Calculated properties

Experiment gives FePS3 (layered van der Waals crystal, C2/m) a work function of 4.9 eV ((001) face, UPS).
Q: What does LDA give for a two-dimensional (2D) nanosheet of FePS3 (C2/m) (2 layers)?
A: The WF is 5.3 eV.

Task: estimate the PBEsol result for the (010) face of MoGeSi (Fdd2) (8.8 Å film).
Answer: WF 4.4 eV

Task: estimate the PBEsol result for the (11-20) face of PdTeSe (P3m1) (9.8 Å film).
Answer: WF 4.6 eV

Experiment gives La (α, hexagonal, P63/mmc) a work function of 3.5 eV.
Q: What does r2SCAN give for the (0001) surface of hcp La (P63/mmc) (6.0 Å film)?
A: The WF is 3.3 eV.

Task: estimate the optB88-vdW result for a two-dimensional (2D) nanosheet of tantalum tungsten sulfide (TaWS4) (Cm) (1 layer).
Answer: WF 6.1 eV

Task: estimate the r2SCAN result for the (100) face of NiZnAl4 intermetallic (I422) (12.1 Å film).
Answer: WF 4.3 eV

Task: estimate the PBE result for the (11-20) face of zirconium beryllium silicide (ZrBeSi) (P6_3/mmc) (3.7 Å film).
Answer: WF 4.2 eV

Task: estimate the r2SCAN result for the (11-20) face of Si2CGe (P3m1) (8.5 Å film).
Answer: WF 4.5 eV

Q: What does PBEsol give for the (10-10) surface of ReRu (R-3m) (3.9 Å film)?
A: The WF is 4.8 eV.

Q: What does r2SCAN give for the (001) face of IrCoGeSi (P2_1) (4.8 Å film)?
A: The WF is 4.7 eV.

Task: estimate the r2SCAN result for the (100) surface of GeSi2C2Sn (Imm2) (9.3 Å film).
Answer: WF 4.6 eV

Task: estimate the PBE result for the (10-10) surface of LiC6 (P6/mmm) (3.7 Å film).
Answer: WF 6.2 eV

Q: What does r2SCAN give for the (100) face of vanadium boride (V3B2) (P4/mbm) (8.5 Å film)?
A: The WF is 4.1 eV.

Task: estimate the PBEsol result for the (010) surface of AuCdSn8 (C222) (11.8 Å film).
Answer: WF 4.0 eV

Measurements on Bi (R-3m) find a work function of 4.17 eV (mean of literature values, contact potential).
Task: estimate the optB86b-vdW result for the (10-11) face of rhombohedral Bi (R-3m) (7.5 Å film) (remark: doubtful).
Answer: WF 4.5 eV

In experiments on the (111) surface of Ta (Im-3m), the work function is 4 eV (bcc, single crystal, (111) face, thermionic emission).
Task: estimate the PBE result for the (111) face of bcc Ta (22.0 Å film).
Answer: WF 3.8 eV